First-principles data

crystal	space group	case	theory	remark	energy of formation [eV per atom]	observed
GaZn$_{2}$Mg$_{6}$N	P4/mmm	-	PBE+D3	doubtful: it includes the strain energy of another functional's geometry	0.06	-
Mo$_{5}$W$_{3}$N$_{8}$	Pmm2	ordering with Pmm2 symmetry, 56% of pairs unlike	r2SCAN+SOC	doubtful: it includes the strain energy of another functional's geometry	-0.40	-
SnNbTe$_{4}$	-	freestanding sheet	DFT-PBE	-	-0.23	-
LaCrO3	Pm-3m	-	LAK	not the ground state; doubtful: it includes the strain energy of another functional's geometry	-3.17	LaCrO3 (Pnma): formation enthalpy -1536 kJ/mol (298.15 K, from solid-state cell emf measured at 875-1175 K)
HfSi7C4Ge4	P3m1	-	PET-OMat-S (machine-learned potential)	doubtful: it includes the strain energy of another functional's geometry	0.14	-
Al$_{9}$NbTaTi	Fmm2	-	SevenNet-0 (machine-learned potential)	-	-0.38	-
Cu$_{6}$MoTi	Pmm2	-	AM05	-	0.09	-
MgZrRuSn	F-43m	-	SevenNet-l3i5 (machine-learned potential)	-	-0.18	-
ScGe$_{2}$SbTe$_{5}$	P3m1	-	PET-OMat-S (machine-learned potential)	doubtful: it includes the strain energy of another functional's geometry	-0.40	-
ZrS2	P42/nmc	-	PET-OMAD-S (machine-learned potential)	-	-1.41	ZrS2 (P-3m1): formation enthalpy -1.956 eV/atom (298 K)
Al$_{5}$P$_{3}$Sb$_{2}$	R3m	-	r2SCAN+D3(BJ)	doubtful: it includes the strain energy of another functional's geometry	-0.44	-
Mn$_{2}$SSe	P$\bar{6}$m2	-	DFT-PBE	doubtful: it includes the strain energy of another functional's geometry	-0.45	-
Na4Mg2SeS3	P1	-	LAK	doubtful: it includes the strain energy of another functional's geometry	-1.34	-
D03 triiron aluminide	-	-	PET-OMat-S (machine-learned potential)	-	-0.19	formation enthalpy -78 kJ/mol (assessed experimental data)
zirconium silicate	P4/mmm	-	DFT-PBEsol	-	-2.41	ZrSiO4 (phase not stated): formation enthalpy -2033 kJ/mol (298 K)
SnWO5	I4mm	-	LAK	doubtful: it includes the strain energy of another functional's geometry	-1.96	-
BaSeO	Cc	-	MACE-MPA-0 (machine-learned potential)	doubtful: it relaxed to a cell whose proportions differ from the given one's by over 8%	-1.73	-
Mn$_{2}$LiSe$_{4}$	Fd$\bar{3}$m	-	SevenNet-0 (machine-learned potential)	-	-0.57	-
hexagonal cadmium sulfide	-	-	PBE+D3	-	-0.73	formation enthalpy -161.9 kJ/mol (hexagonal)
Hf$_{2}$PbCaO$_{6}$	P4/mmm	-	DFT-PBEsol	-	-2.99	-
AlYSc$_{2}$O$_{6}$	R3	-	DFT-PBEsol	-	-3.44	-
2H-silicon carbide	-	-	PET-OMAD-S (machine-learned potential)	-	-0.27	SiC (cubic, beta, F-43m): formation enthalpy -65.3 kJ/mol (298.15 K)
anti-K2NiF4-type Sr$_{4}$Sb$_{2}$O	-	-	DFT-PBE	-	-1.58	-
MnInF$_{4}$	P$\bar{4}$3m	-	DFT-PBEsol	not the ground state	-2.01	-
Ru$_{3}$Pt$_{2}$	I4/mmm	-	SevenNet-0 (machine-learned potential)	-	0.08	-
AgLi	Cmcm	-	PET-MAD-S 1.6 (machine-learned potential)	-	-0.12	-
Zn$_{3}$Rb$_{2}$N$_{2}$Te	P6/mmm	-	MACE-MPA-0 (machine-learned potential)	-	-0.18	-
SnBeCTe	I2$_{1}$2$_{1}$2$_{1}$	-	MACE-MPA-0 (machine-learned potential)	-	0.36	-
Ni$_{2}$Pt$_{3}$CoFe$_{2}$	Pmm2	-	DFT-PBE	-	-0.17	-
aluminum niobate	Imm2	-	DFT-PBE	-	-2.82	-
FeB4	Pnnm	-	r2SCAN+rVV10	doubtful: it includes the strain energy of another functional's geometry	-0.10	-
Al$_{8}$Cu$_{3}$Ir	C2	-	DFT-r2SCAN	doubtful: it includes the strain energy of another functional's geometry	-0.30	-